{"formula": "InYLa4", "sg": "P21/m", "xc": "r2SCAN", "elastic modulus c44 [GPa]": 17.4, "elastic modulus c55 [GPa]": 17.1, "elastic modulus c66 [GPa]": 19.4, "elastic modulus c15 [GPa]": -6.8, "elastic modulus c25 [GPa]": 3.8, "elastic modulus c35 [GPa]": 0.4}
{"formula": "SrCaTi2Ge2O10", "sg": "P21", "xc": "r²SCAN shifted to the HSE06 gap", "refractive index at 589 nm normal to the bc plane": 1.96, "refractive index at 589 nm for light polarized along b": 1.97, "index of refraction for c-polarized light (589 nm)": 2.13}
{"formula": "NiTi2O10P2", "sg": "P21/c", "xc": "r²SCAN+U", "me* (DOS) [m_0]": 15, "effective density of states at the conduction band edge at room temperature [cm⁻³]": 1.5e+21, "energy offset of the next same-spin conduction band [eV]": 0.00, "absolute energy difference between the majority- and minority-spin conduction band edges [eV]": 0.02, "hole eff. mass [m_0]": 4.8, "valence band DOS mass [m_0]": 2.5}
{"formula": "Pd2Ge", "sg": "P4/nmm", "xc": "r2SCAN", "modulus of rigidity [GPa]": 43.0, "Young's modulus (Y) [GPa]": 118, "Poisson's ratio σ": 0.38, "D_calc [g/cc]": 10.2, "hydrostatic bulk modulus [GPa]": 158, "elastic anisotropy index Aᵁ": 1.1, "expt.": "Pd2Ge (Fe2P type, P-62m): density = 10.69 g/cm³ (X-ray density)"}
{"formula": "La2AlSn2", "sg": "C2/m", "xc": "r2SCAN", "ρλ figure of merit along the worst transport axis [×10⁻¹⁶ Ω m²]": 100}
{"formula": "CrTlP2O7", "sg": "P21/c", "xc": "r²SCAN+U", "average volume per atom [Å³ per atom]": 13.3, "expt.": "volume = 13.25 Å³/atom (diffraction)"}
{"formula": "Al2Rb2Si3O10", "sg": "Fdd2", "xc": "r2SCAN", "electron occupation of the 4p subshell per rubidium atom": 6.0, "Rb 4p-band center vs. VBM (occupied states) [eV]": -8.56, "electron occupation of the 3p subshell per aluminum atom": 0.7, "Al 3p-band center vs. VBM (occupied states) [eV]": -3.33, "electron occupation of the 3p subshell per silicon atom": 0.9, "Si 3p-band center vs. VBM (occupied states) [eV]": -4.00}
{"formula": "Ti5ON4", "sg": "Immm", "xc": "r2SCAN", "ωp [eV]": 7.06, "√⟨v_F²⟩ [×10⁵ m/s]": 6.04, "product of electrical resistivity ρ and carrier mean free path λ [×10⁻¹⁶ Ω m²]": 6.18, "minimum plasma frequency [eV]": 6.52, "largest intraband plasma frequency [eV]": 7.75, "product of resistivity and electron mean free path along the most favourable axis [×10⁻¹⁶ Ω m²]": 5.29}
{"formula": "Mn3O4F2", "sg": "C2/m", "xc": "r²SCAN+U", "elastic modulus c11 [GPa]": 328, "elastic modulus c12 [GPa]": 35.6, "elastic modulus c13 [GPa]": 135, "elastic modulus c22 [GPa]": 433, "elastic modulus c23 [GPa]": 125, "elastic modulus c33 [GPa]": 355}
{"formula": "Au4Ag3Pt", "sg": "I4/mmm", "xc": "r2SCAN", "mean atoms-in-molecules (AIM) basin volume for Pt [Å^3]": 17.9, "mean atoms-in-molecules (AIM) basin volume for Ag [Å^3]": 15.3, "mean atoms-in-molecules (AIM) basin volume for Au [Å^3]": 18.2}
{"formula": "ordered HfGa1.5Al1.5", "sg": "Pmmm", "xc": "r2SCAN", "density of states at the Fermi energy including spin-orbit interaction [per eV per atom]": 0.41}
{"formula": "Co2KSbCl8", "sg": "R-3", "xc": "r²SCAN+U+rVV10", "distance to the convex hull [meV/atom]": 91, "D_calc [g/cc]": 2.99, "heat of formation with spin-orbit effects included [eV per atom]": -1.160}